Simulation summary

r2SCAN run on Y2PdAs2 [P63mc] finished: heat of formation = -1.49 eV/atom
HSE06+D3 run on Li2CdSiTe4 [I-42m] finished: heat of formation = -0.59 eV/atom
r2SCAN+U run on orthorhombic MoY2O6 [P2_12_12_1] finished: heat of formation = -3.15 eV/atom
HSEsol run on triclinic OsSn11Ba4O16 [P1] finished: heat of formation = -1.61 eV/atom
r2SCAN run on B2 FeTi finished: heat of formation = -0.23 eV/atom; vs lab value: formation enthalpy -45 kJ/mol, or -0.233 eV per atom (at 298 K, by solution calorimetry)
r2SCAN+rVV10 run on Tl2ZnSiTe4 [I-42m] finished: heat of formation = -0.34 eV/atom
r2SCAN run on orthorhombic CuZrGe [Pnma] finished: heat of formation = -0.64 eV/atom
r2SCAN+rVV10 run on MgMnTe2 [Pna21] finished: heat of formation = -0.78 eV/atom
r2SCAN run on rhombohedral Sc4CS2 [R-3m] finished: heat of formation = -1.46 eV/atom
r2SCAN+rVV10 run on TmCoO3 [Pnma] finished: heat of formation = -2.74 eV/atom
r2SCAN+rVV10 run on orthorhombic HfRb2Se3 [Cmcm] finished: heat of formation = -1.57 eV/atom
PBEsol run on rhombohedral tetratin triphosphide [R-3m] finished: heat of formation = -0.07 eV/atom